First-principles data

Formula, Symmetry, System, expt., Theory, Remark, Result
F6KMnV, P312, -, -, DFT (r2SCAN), -, lattice constant a 5.470 Å; lattice constant c 5.546 Å; density 2.993 g/cm³; mean distance to the nearest neighbour 2.046 Å; shortest distance between two atoms 1.948 Å
ordered SrNiSn0.5Ge1.5, Cm, -, -, SevenNet-0 (machine-learned potential), -, formation energy -0.54 eV per atom
S6SnTiZr, -, "Br_S center (site 1 of 2) in a sheet, substituted fraction x = 1/24", -, r2SCAN+rVV10, -, work function 5.80 eV
Ba3SiI2, Fddd, -, volume 43.50 Å³/atom (diffraction), DFT (r2SCAN), -, volume 44.6 Å³ per atom
(010) Cu2HgIn2S5 surface, Cm, d_slab = 7.9 Å, -, DFT (r2SCAN), -, mean distance to the nearest neighbour 2.332 Å; distance between the film's outermost nuclei 6.615 Å; shortest distance between two atoms 2.227 Å
silicon(IV) oxide, P-1, "Mg_Si center (site 2 of 2), substituted fraction x = 1/12", -, DFT (r2SCAN), -, mean distance from the doped site to its 4 nearest neighbours 1.897 Å; change in volume per atom 5.300 %
FeMg2Rh4Zr, P4/mmm, -, -, DFT (PBEsol), -, density of states within about 0.4 eV of the Fermi level 0.373 states/eV per atom; spin polarisation near the Fermi level -6.05 %; largest spin moment on one atom 3.254 μB
SnZr2, Pnma, "Sn_Zr (q = 0) center (site 2 of 2), in the zirconium-rich limit, using a cell of 24 atoms", -, PET-MAD-S 1.6 (machine-learned potential), -, formation energy 2.34 eV
Hf2GaSi2, C2/m, -, -, DFT (PBEsol), -, density of states within about 0.4 eV of the Fermi level 0.399 states/eV per atom
O6ScTi2V, R3, "v_Ti (q = 0) center (site 2 of 2), 40 atoms per supercell", -, DFT (PBEsol), -, density of states within about 0.4 eV of the Fermi level 0.414 states/eV per atom; spin polarisation near the Fermi level 35.31 %; net spin moment of the cell 10.76 μB; largest spin moment on one atom 1.619 μB
Ag4Au2Cu, Immm, -, -, PET-OMat-S (machine-learned potential), doubtful: the cell and its end members may not have kept one structure, energy of mixing from Ag6Cu and Au6Cu in the Immm structure -36.14 meV/atom
Ba2ScP2, C2/c, -, -, HSEsol, -, density of states within about 0.4 eV of the Fermi level 0.506 states/eV per atom